crystal & symmetry & functional & remark & result & measured \\
\hline
Sc2AlN3 & C2/m, no. 12 & DFT (PBE) & doubtful & ⟨ε∞⟩ 9.178; mean long-wavelength refractive index 3.030 & - \\
spinel Na2MoO4 & - & DFT (PBEsol) & - & ⟨ε∞⟩ 2.935; mean long-wavelength refractive index 1.713; Δn (ne − no) 0.000 & refractive index = 1.714 (powder, at 589 nm, grain immersion) \\
KTaO3 & Pm-3m, no. 221 & DFT (PBE) & - & ⟨ε∞⟩ 5.482; mean long-wavelength refractive index 2.341; Δn (ne − no) 0.000 & electronic permittivity = 4.592, refractive index = 2.152 (single crystal, refractive index at 1539 nm) \\
LiSbO3 & R-3 & DFT (PBE) & - & ⟨ε∞⟩ 3.563; mean long-wavelength refractive index 1.887; Δn (ne − no) -0.215 & - \\
Th4O4SeS3 & I4mm, no. 107 & r2SCAN meta-GGA & - & ⟨ε∞⟩ 6.897; mean long-wavelength refractive index 2.626 & - \\
PbSb2O6 & P-31m & DFT (PBEsol) & - & ⟨ε∞⟩ 4.514; mean long-wavelength refractive index 2.125 & refractive index = 1.92 (at 589 nm, along c, immersion in Cargille liquids) \\
La2S2Te & Fmmm, no. 69 & DFT (PBEsol) & doubtful & ⟨ε∞⟩ 9.447; mean long-wavelength refractive index 3.074 & - \\
Na3Y3Se2S4 & P-1 & r2SCAN meta-GGA & - & ⟨ε∞⟩ 4.945; mean long-wavelength refractive index 2.224 & - \\
MgZnSnSiO6 & R3, no. 146 & DFT (PBE) & - & ⟨ε∞⟩ 3.937; mean long-wavelength refractive index 1.984; Δn (ne − no) -0.094 & - \\
La4S3OTe2 & C222, no. 21 & DFT (PBEsol) & doubtful & ⟨ε∞⟩ 8.771; mean long-wavelength refractive index 2.962 & - \\
SnPbZrTiO6 & Imm2, no. 44 & DFT (PBEsol) & - & ⟨ε∞⟩ 6.898; mean long-wavelength refractive index 2.626 & - \\
cubic K2HfCl6 & - & DFT-LDA & - & ⟨ε∞⟩ 2.880; mean long-wavelength refractive index 1.697; Δn (ne − no) 0.000 & - \\
HfZrTi2O8 & Pm & DFT (PBEsol) & - & ⟨ε∞⟩ 3.752; mean long-wavelength refractive index 1.937 & - \\
CsKCl2 & P4/mmm, no. 123 & DFT (PBE) & - & ⟨ε∞⟩ 2.646; mean long-wavelength refractive index 1.627; Δn (ne − no) 0.006 & - \\
SnSiGe2O8 & Imm2, no. 44 & DFT (PBEsol) & - & ⟨ε∞⟩ 4.247; mean long-wavelength refractive index 2.061 & - \\
Sc2AlInN4 & Pmm2, no. 25 & DFT-LDA & - & ⟨ε∞⟩ 8.457; mean long-wavelength refractive index 2.908 & - \\
La2YAlO6 & R-3, no. 148 & DFT (PBEsol) & - & ⟨ε∞⟩ 4.743; mean long-wavelength refractive index 2.178 & - \\
Nb2SeS3Br4 & Cm & PBE+D3(BJ) & doubtful & ⟨ε∞⟩ 6.336; mean long-wavelength refractive index 2.517 & - \\
rock-salt SrS & Fm-3m & PBEsol+D3(BJ) & - & ⟨ε∞⟩ 4.748; mean long-wavelength refractive index 2.179; Δn (ne − no) 0.000 & electronic permittivity = 4.36 (rock-salt), refractive index = 2.107 (at 589 nm, tabulated sodium D-line value) \\
Ag3CrO4Cl & P4/nmm & DFT-LDA & doubtful & ⟨ε∞⟩ 7.988; mean long-wavelength refractive index 2.826 & - \\
KRbAgAlF6 & F-43m & r2SCAN+D3(BJ) & - & ⟨ε∞⟩ 2.187; mean long-wavelength refractive index 1.479; Δn (ne − no) 0.000 & - \\
Cs2FI & P4/mbm, no. 127 & PBE+D4 & - & ⟨ε∞⟩ 2.830; mean long-wavelength refractive index 1.682; Δn (ne − no) 0.069 & - \\